Calculated properties

We ran PET-OMat-S (machine-learned potential) on Sr<sub>4</sub>Ti<sub>3</sub>O<sub>10</sub> in I4/mmm (+0.8% [100] uniaxial strain) and found that its volume is 13 Å³/atom.
When thortveitite (scandium disilicate) in C2/m (biaxial ε<sub>∥</sub> = +2%, (001) plane) is calculated with DFT-PBE, the computed band gap is 4.3 eV.
When SnSi2 in P3m1 is calculated with DFT (LDA), the formation energy is 0.2 eV/atom.
When Ba2ZnOsO6 in Fm-3m (at 3 GPa) is calculated with HSEsol, the largest spin moment on one atom is 0.924 μB.
When HfPbO<sub>4</sub> in P-4m2 (at 5 GPa) is calculated with HSE06@PBE, the computed smallest direct gap is 2.207 eV.
When CuVO<sub>2</sub>S in P4/mmm is calculated with DFT-PBE, the density is 4.492 g/cm³, the mean distance to the nearest neighbour is 2.099 Å, the lattice constant a is 3.604 Å, the lattice constant c is 5.083 Å and the mean distance from the Cu site to its 4 nearest neighbours is 2.548 Å.
When TaMnIrAl in F-43m is calculated with DFT (LDA) (remark: doubtful), the density of states within about 0.2 eV of the Fermi level is 0.044 states/eV per atom.
We ran DFT-PBEsol on CoFe in P4/nmm and found that its volume is 11 Å³/atom. In the lab, CoFe (Pm-3m) shows a volume of 11.66 Å³/atom (diffraction).
When ZrSi<sub>2</sub>O<sub>6</sub> in C2 (+1% [100] uniaxial strain) is calculated with PET-OMAD-S (machine-learned potential), the energy relative to the unstrained cell is 0.264 meV/atom and the uniaxial stress, positive in tension is 0.563 GPa.
We ran MACE-MPA-0 (machine-learned potential) on TaCrAlC in P6<sub>3</sub>mc and found that its formation energy is -0.4 eV/atom.
When Na2Au2TeSe in P4mm (at 1 GPa) is calculated with DFT-PBEsol, the lattice constant a is 4.300 Å, the lattice constant c is 7.205 Å, the density is 8.059 g/cm³, the mean distance to the nearest neighbour is 2.880 Å, the shortest distance from Te to its first shell of neighbours is 2.847 Å and the longest distance from Te to its first shell of neighbours is 3.104 Å.
When GeSiCSn in Pmn2<sub>1</sub> (-2% [001] uniaxial strain) is calculated with PBEsol+D3(BJ), the volume is 18 Å³/atom.
When Fe<sub>2</sub>SbTe in P-6m2 (+1.6% axial strain along [0001] at fixed cross-section) is calculated with DFT-HSE06, the computed band gap is 0.0 eV.
When Cu<sub>2</sub>ZnSnS<sub>4</sub> (CZTS) in I-4 (+3% [100] uniaxial strain) is calculated with revPBE+D3(BJ), the volume is 20 Å³/atom. In experiments on unstrained Cu2ZnSnS4 (I-4), the volume is 20.02 Å³/atom (293 K, diffraction).
When Fe<sub>2</sub>PtCo in I4/mmm (at the lattice parameters of Fe<sub>2</sub>PtPd) is calculated with DFT-PBEsol, the density of states within about 0.2 eV of the Fermi level is 1.046 states/eV per atom, the mean Fermi velocity is 3.110 10⁵ m/s, the spin polarisation near the Fermi level is -68.36 %, the largest spin moment on one atom is 2.805 μB, the Drude plasma energy (mean over directions) is 5.746 eV and the Drude plasma energy (in the basal plane) is 5.891 eV.
We ran DFT (LDA) on ordered PbHf<sub>0.5</sub>Ti<sub>0.5</sub>O<sub>3</sub> in P4/mmm and found that its volume is 13 Å³/atom.
When Ti3Se4 in C2/m (+1.5% shear strain between [001] and [010]) is calculated with DFT-r2SCAN, the mean distance to the nearest neighbour is 2.584 Å, the shortest distance from Ti to its first shell of neighbours is 2.544 Å and the longest distance from Ti to its first shell of neighbours is 2.734 Å.
We ran DFT-PBE on Al<sub>3</sub>P<sub>2</sub>As in I-4m2 and found that its elastic constant C13 is 56.95 GPa, its elastic constant C33 is 117.6 GPa, its elastic constant C44 is 57.14 GPa, its Poisson's ratio (Hill average) is 0.259, its Vickers hardness (empirical estimate) is 6.726 GPa and its longitudinal speed of sound in a polycrystal is 7.019 km/s.
When TaWN<sub>2</sub> in Pmm2 (biaxial ε<sub>∥</sub> = +3%, (010) plane) is calculated with vdW-DF2 (remark: without LO-TO splitting), the highest zone-center phonon frequency is 512 cm-1.
When Ta<sub>2</sub>VO<sub>6</sub> in Cmmm is calculated with PET-OMat-S (machine-learned potential) (remark: without LO-TO splitting), the highest zone-center phonon frequency is 810 cm-1.
We ran PBE+D3(BJ) on WNbS<sub>2</sub>Se<sub>2</sub> in P3m1 (biaxial ε<sub>∥</sub> = -1.5%, (0001) plane) and found that its density of states within about 0.2 eV of the Fermi level is 0.458 states/eV per atom, its energy relative to the unstrained cell is 7.070 meV/atom and its mean in-plane stress, positive in tension is -3.727 GPa.
When Co<sub>2</sub>RuCu in P-6m2 is calculated with DFT (LDA), the net magnetic moment is 0.6 μB/atom.
When SnSSe in P-3m1 (biaxial ε<sub>∥</sub> = -2.4%, (0001) plane) is calculated with PBE+D3(BJ) (remark: doubtful), the static dielectric constant is 17.
When ordered CsSn<sub>2</sub>Cl<sub>2.5</sub>Br<sub>2.5</sub> in Cm is calculated with PET-OMAD-S (machine-learned potential), the volume is 31 Å³/atom.